First-principles data

With HSE12s+SOC, we obtain for NbSi2 (Cmcm, orthorhombic) a calculated band gap of 0.00 eV. Measurements on NbSi2 (P6222) find a band gap of 0 eV (a metal, no gap).
Calculations on CO2 (P6222) with evGW0@r2SCAN yield a calculated band gap of 10.05 eV.
With MS2, we obtain for NiAl (P2_13, cubic) a calculated band gap of 0.00 eV. In experiments on NiAl (CsCl structure, Pm-3m), the band gap is 0 eV (metallic, no gap).
With PBEsol, we obtain for Ti2TaCo (I4/mmm, tetragonal) a calculated band gap of 0.00 eV.
With TASK, we obtain for CdGePSb (I2_12_12_1, orthorhombic) a calculated band gap of 0.62 eV.
Calculations on VNi2Te6 (C2/m, monoclinic) with HSE12s yield a calculated band gap of 0.00 eV.
Calculations on C2H6Cl5TaTe (Cmc21) (+1.8% shear strain between [010] and [001]) with rVV10 yield a calculated band gap of 1.66 eV.
With vdW-DF-cx, we obtain for CdHfN2 (I41/amd) a calculated band gap of 0.61 eV.